Task: estimate the GGA-PBEsol result for LaBiSc2O6 in R32, No. 155.
Answer: theoretical smallest direct gap 1.859 eV

Task: estimate the vdW-DF-cx result for RbCuTiN2 in P-4m2, No. 115.
Answer: volume 16.5 Å³/atom

Q: What does MACE-MPA-0 (machine-learned potential) give for Sr2TiNbO6 in P4/mmm (-2.4% biaxial strain in the (110) plane)?
A: The volume is 12.6 Å³/atom.

Task: estimate the GGA-PBE result for Ta2TiCo9 in P-3m1, No. 164 (+2.4% uniaxial strain along [0001]).
Answer: theoretical band gap 0.00 eV

Task: estimate the HSE06@PBE result for In3GaP2As2 in Cm (+0.5% uniaxial strain along [010]).
Answer: theoretical band gap 0.85 eV

Q: What does GGA-PBE give for Ba3C in P63/mcm, No. 193 (+0.5% biaxial strain in the (0001) plane)?
A: The volume is 48.7 Å³/atom.

Task: estimate the GGA-PBE result for SrFeZrTiO6 in F-43m, No. 216.
Answer: magnetic moment 0.40 μB/atom

Task: estimate the PW91 result for Cu4Cl3Br in P4/mmm.
Answer: theoretical band gap 0.00 eV

Task: estimate the SevenNet-0 (machine-learned potential) result for CrMoO6 in P4/mmm.
Answer: elastic constant C44 45.54 GPa

Q: What does TPSS give for ZrTa5CN5 in P3m1, No. 156?
A: The density of states within about 0.4 eV of the Fermi level is 0.252 states/eV per atom.

Task: estimate the rev-vdW-DF2 result for 3R-WS2 in R3m.
Answer: volume 18.0 Å³/atom
Measurements on it find a volume of 17.74 Å³/atom (diffraction).

Q: What does PBE+U give for Rb2NaV3F12 in R-3m, No. 166?
A: The lattice constant a is 7.620 Å and the lattice constant c is 18.20 Å.